First-principles data

We ran TM on Ca2Ga2O5 (Ima2, no. 46) (remark: doubtful: the cell isn't fully relaxed) and found that its mean atomic volume is 12.2 Å3/atom.
We ran r2SCAN on B4N3P (Cm, no. 8) (-0.5% biaxial strain in the (001) plane) and found that its mean atomic volume is 7.2 Å3/atom.
When ordered Ba0.75Sr0.25O (Cmmm, no. 65) is calculated with optB88-vdW, the mean atomic volume is 20.4 Å3/atom.
When InSbSeTe2 (C2/m, no. 12) (+1% uniaxial strain along [010]) is calculated with optB88-vdW, the mean atomic volume is 32.0 Å3/atom.
We ran r2SCAN+rVV10 on Rb2SnAs2 (Ibam, no. 72) and found that its mean atomic volume is 36.0 Å3/atom. When it is measured, the volume is 36.15 Å³/atom (diffraction).
When ordered In0.5Ga0.5Bi (P3m1, no. 156) is calculated with mBEEF, the mean atomic volume is 35.0 Å3/atom.
When Cs6OTe2 (Fm-3m, no. 225) is calculated with HSE06, the mean atomic volume is 43.8 Å3/atom.
When Ir2Cu (I4/mmm) is calculated with PET-OMAD-S (machine-learned potential), the mean atomic volume is 13.4 Å3/atom.